First-principles data

At the HSE level, Cu₃TlSe₂ (space group C2/m) shows a lattice constant a of 15.23 Å, a lattice constant b of 4.008 Å, a lattice constant c of 8.578 Å, a density of 7.539 g/cm³, a mean distance to the nearest neighbour of 2.564 Å and a β of the conventional cell of 111.5 °.

At the GGA-PBEsol level, iron (space group Fm3̄m) (+1.5% strain applied along the [111] axis) shows a lattice constant a of 3.419 Å, a density of 9.279 g/cm³, a mean distance to the nearest neighbour of 2.404 Å, a shortest distance from Fe to its first shell of neighbours of 2.404 Å, a longest distance from Fe to its first shell of neighbours of 2.432 Å and a mean transverse strain of -0.230 %. As measured, unstrained Fe (cubic) has a density of 7.86 g/cm³ (293 K). As measured, unstrained Fe (fcc, Fm-3m) has a = 3.59 Å (metastable fcc phase).

According to r²SCAN, PdNiPt₈La₂ (space group P6̄m2) has a lattice constant a of 5.396 Å, a lattice constant c of 8.657 Å, a density of 15.24 g/cm³ and a mean distance to the nearest neighbour of 2.716 Å.

At the HSE06+D3 level, TiS3 (space group P21/m) shows a lattice constant a of 4.945 Å, a lattice constant b of 3.378 Å, a lattice constant c of 8.902 Å, a density of 3.241 g/cm³, a mean distance to the nearest neighbour of 2.226 Å and a β of the conventional cell of 96.92 °. In the lab, it shows a = 4.973, b = 3.405, c = 8.815 Å (powder XRD at room temperature, on the paper's own axes) and a density of 3.22 g/cm³ (pycnometry).

According to GGA-PBEsol, TiTe3 (space group P4/mmm) (+1% biaxial strain in the (110) plane) has a lattice constant a of 4.276 Å, a lattice constant c of 6.113 Å, a density of 6.400 g/cm³, a mean distance to the nearest neighbour of 3.005 Å, a shortest distance from Te to its first shell of neighbours of 3.005 Å and a longest distance from Te to its first shell of neighbours of 3.057 Å.

At the r²SCAN level, Ga₈P₄As₃Sb (space group P3m1) (-1% strain applied along the [112̄0] axis) shows a lattice constant a of 3.957 Å, a lattice constant c of 26.18 Å, a density of 4.844 g/cm³, a mean distance to the nearest neighbour of 2.398 Å and a mean transverse strain of 0.215 %.

According to r²SCAN, K2N2F (space group C2/m) has a lattice constant a of 6.936 Å, a lattice constant c of 7.544 Å, a density of 2.275 g/cm³, a mean distance to the nearest neighbour of 2.069 Å and a β of the conventional cell of 112.6 °.

According to GGA-PBEsol, UPt4B (space group P6/mmm) has a lattice constant a of 5.351 Å, a lattice constant c of 7.657 Å, a density of 18.00 g/cm³, a mean distance to the nearest neighbour of 2.433 Å, a shortest distance from Pt to its first shell of neighbours of 2.190 Å and a longest distance from Pt to its first shell of neighbours of 3.089 Å.

According to r²SCAN, Zn₆Mg₂Sr (space group Immm) has a lattice constant a of 4.159 Å, a lattice constant b of 7.159 Å, a lattice constant c of 12.30 Å, a density of 4.791 g/cm³ and a mean distance to the nearest neighbour of 2.598 Å.

According to GGA-PBEsol, In₄Sc₄Te₇Se (space group R3m) has a lattice constant a of 8.124 Å, a lattice constant c of 24.05 Å, a density of 5.839 g/cm³ and a mean distance to the nearest neighbour of 2.942 Å.

At the r²SCAN level, Pd₂CoTi₃Ge₃ (space group Amm2) (under biaxial strain of -0.5% in the (001) plane) shows a lattice constant a of 3.710 Å, a lattice constant b of 11.30 Å, a lattice constant c of 6.352 Å, a density of 7.894 g/cm³, a mean distance to the nearest neighbour of 2.472 Å and a shortest distance from Ti to its first shell of neighbours of 2.619 Å.

According to rev-vdW-DF2, V₂ZrHfSe₈ (space group P2/m) (pressure: 3 GPa) has a lattice constant a of 6.111 Å, a lattice constant b of 3.534 Å, a lattice constant c of 11.59 Å, a density of 6.655 g/cm³, a mean distance to the nearest neighbour of 2.573 Å and a shortest distance from Hf to its first shell of neighbours of 2.631 Å.

According to HSE, 2H-barium nickelate (under biaxial strain of +1% in the (0001) plane) has a lattice constant a of 5.700 Å, a lattice constant c of 4.767 Å, a density of 6.041 g/cm³, a mean distance to the nearest neighbour of 2.060 Å, a shortest distance from Ba to its first shell of neighbours of 2.858 Å and a longest distance from Ba to its first shell of neighbours of 3.025 Å. In the lab, unstrained BaNiO3 (P63/mmc) shows a = 5.629, c = 4.811 Å (diffraction).

At the HSE level, RhSrBaH₅ (space group Imm2) (-1.2% strain applied along the [100] axis) shows a lattice constant a of 5.312 Å, a lattice constant b of 5.630 Å, a lattice constant c of 7.964 Å, a density of 4.642 g/cm³, a mean distance to the nearest neighbour of 1.953 Å and a shortest distance from Rh to its first shell of neighbours of 1.678 Å.

According to r²SCAN, NbRu5Si4 (space group P4/mmm) has a lattice constant a of 2.911 Å, a lattice constant c of 15.34 Å, a density of 9.078 g/cm³ and a mean distance to the nearest neighbour of 2.511 Å.

According to r²SCAN, Pt₅Rh (space group P4/mmm) (under biaxial strain of +1.5% in the (001) plane) has a lattice constant a of 2.810 Å, a lattice constant c of 11.56 Å, a density of 19.62 g/cm³, a mean distance to the nearest neighbour of 2.756 Å, a shortest distance from Pt to its first shell of neighbours of 2.719 Å and a longest distance from Pt to its first shell of neighbours of 2.810 Å.